DFT results

We ran hybrid DFT (HSE06) on NaCl3 in R-3m (-1% uniaxial strain along [1-100]) and found that its theoretical smallest direct gap is 3.935 eV.
We ran hybrid DFT (HSE06) on Mg₈SeTe₇ in Fmm2, no. 42 and found that its theoretical smallest direct gap is 3.141 eV.
When Mg₂HgZnS₄ in R3m, no. 160 (cell parameters taken from Cd₂HgZnS₄) is calculated with hybrid DFT (HSE06), the theoretical smallest direct gap is 1.929 eV.
We ran HSE06+D3 on C₂As₂F₁₂N₂Te₄ in P2₁/c, no. 14 and found that its theoretical smallest direct gap is 2.209 eV.
When Bi2AlS4I in C2/m is calculated with hybrid DFT (HSE06), the theoretical smallest direct gap is 2.171 eV and the median energy of the optical transitions is 4.731 eV.
When CsAuC2 in P42/mmc is calculated with hybrid DFT (HSE06), the theoretical smallest direct gap is 2.978 eV and the hole mass (harmonic mean over directions) is 0.816 m_e.
When C3Cl3N3 in C2/c is calculated with r2SCAN50+SOC, the theoretical smallest direct gap is 8.260 eV.
We ran GLLB-SC on silver(I) bromide in P6₃mc, no. 186 (at 3 GPa) and found that its theoretical smallest direct gap is 2.380 eV. In the lab, AgBr (phase not stated) at ambient pressure shows a smallest direct gap of 4.44 eV (4.2 K, exciton peak plus binding energy, optical absorption).
We ran AM05 on chalcopyrite silver aluminum diselenide ((001) in-plane biaxial strain of -1%) and found that its theoretical smallest direct gap is 1.167 eV. Experiment gives unstrained AgAlSe2 (I-42d) a band gap of 2.5 eV.
We ran MS1 on Cs2Cu2ZrTe4 in C222 (-1.5% biaxial strain in the (001) plane) and found that its theoretical smallest direct gap is 1.830 eV.
When gold trichloride in P2₁/c, no. 14 (at 0.5 GPa) is calculated with evGW0@r2SCAN, the theoretical smallest direct gap is 3.546 eV.
When hafnium oxysulfide in P2₁3, no. 198 (uniaxial strain ε = -1.5% along [001]) is calculated with DFT (r2SCAN), the theoretical smallest direct gap is 3.971 eV.